When tetragonal ScAgOSe (space group P4/nmm, No. 129) is calculated with HSE06, the calculated minimum direct band gap is 1.998 eV.
When rhombohedral Na₄ZnAs₂ (space group R-3m, No. 166) is calculated with HSE06, the calculated minimum direct band gap is 1.331 eV.
We ran HSE06 on half-Heusler NbIrGe (space group F-43m) (+3% uniaxial strain along [111]) and found that its calculated minimum direct band gap is 1.844 eV.
When CuBS2 (space group I-42d) (+4.5% uniaxial strain along [001]) is calculated with GLLB-SC, the calculated minimum direct band gap is 3.530 eV. When unstrained CuBS2 (I-42d) is measured, the band gap is 3.61 eV (powder, UV-Vis diffuse reflectance).
When monoclinic AlBN₂ (space group Pm, No. 6) ((100)-plane biaxial strain: +0.75%) is calculated with HSEsol, the calculated minimum direct band gap is 4.457 eV.
When orthorhombic B₂NP (space group Pmc2₁, No. 26) ((001)-plane biaxial strain: +1.2%) is calculated with HSE06, the calculated minimum direct band gap is 1.928 eV.
We ran HSE12s on MgZn4Se3Te2 (space group Cm) (+1% biaxial strain in the (001) plane) and found that its calculated minimum direct band gap is 2.314 eV.
When rhombohedral LiFeO₃ (space group R-3, No. 148) is calculated with PBEsol+SOC, the calculated minimum direct band gap is 0.912 eV.